Calculated properties

12H-CdI$_{2}$ in P$\bar{3}$m1, two-dimensional crystal, number of layers: 1 by rev-vdW-DF2 => theoretical band gap 2.33 eV [measured: CdI2 (P63mc): band gap 3.2 eV (an indirect gap, at an unstated temperature, by optical absorption, on a single crystal)]
SrSc$_{2}$O$_{4}$ in Cmcm, bismuth-on-scandium substitution (Bi$_{Sc}$), 1 of 12 replaced by GGA-PBEsol => substitution energy 6.60 eV
Si2GeSn in R3m, Bi substituting for Sn (site 1 of 2), 1 in 8 by GGA-PBEsol => substitution energy 1.09 eV
ScWF6 in Fm-3m, Ta substituting for W, 1 in 4 by DFT-LDA (remark: doubtful: it includes the strain energy of another functional's geometry) => substitution energy -3.13 eV
BaZnGa in P6$_{3}$/mmc, neutral gallium monovacancy (V$_{Ga}$), periodic cell with 24 atoms by HSE12s => density of states within about 0.4 eV of the Fermi level 0.675 states/eV per atom
WCrB in Immm, (100) surface plane, 7.6-Å-thick slab by r²SCAN => work function 4.54 eV
orthorhombic FeB$_{4}$, aluminum-on-boron substitution (Al$_{B}$) (6-fold site), 1 of 32 replaced by GAM (remark: doubtful: it includes the strain energy of another functional's geometry) => substitution energy 3.67 eV
Zr$_{2}$TaFe in P4mm by GGA-PBEsol => longitudinal speed of sound in a polycrystal 4.509 km/s, transverse speed of sound in a polycrystal 2.157 km/s, elastic Debye temperature 276.8 K